When unstrained Bi (rhombohedral, R-3m) is measured, the highest zone-centre phonon is 90 cm⁻¹ (single crystal, 300 K, Raman scattering). Within r²SCAN, rhombohedral Bi (-1.5% uniaxial deformation along [1-100]) (remark: without LO-TO splitting) is found to have a top optical phonon of 115 cm⁻¹.
As measured, unstrained ZnS (F-43m) has a highest zone-centre phonon of 277 cm⁻¹ (Raman scattering at room temperature). 8H-ZnS (-3.6% equibiaxial strain in (10-10), other strain components zero) was studied in r²SCAN (remark: without LO-TO splitting), where its top optical phonon equals 377 cm⁻¹.
Within SevenNet-l3i5 (machine-learned potential), AgMn2InTe4 [I-42m] (remark: without LO-TO splitting) is found to have a top optical phonon of 174 cm⁻¹.
Rh3Sc [Pm-3m] was studied in HSE (remark: without LO-TO splitting), where its top optical phonon equals 242 cm⁻¹.
Within HSE, Cu2Mg2Ca [I4/mmm] (remark: without LO-TO splitting) is found to have a top optical phonon of 278 cm⁻¹.
Within PET-OMat-S (machine-learned potential), SrNiCu2 [R3m] (remark: without LO-TO splitting) is found to have a top optical phonon of 247 cm⁻¹.
Within r²SCAN, Ba2BiSbO6 [R-3] (remark: without LO-TO splitting) is found to have a top optical phonon of 685 cm⁻¹.
Ta4Ti [R-3m] (-1.2% isotropic strain within the (0001) plane) was studied in EAM (force field) (remark: without LO-TO splitting), where its top optical phonon equals 236 cm⁻¹.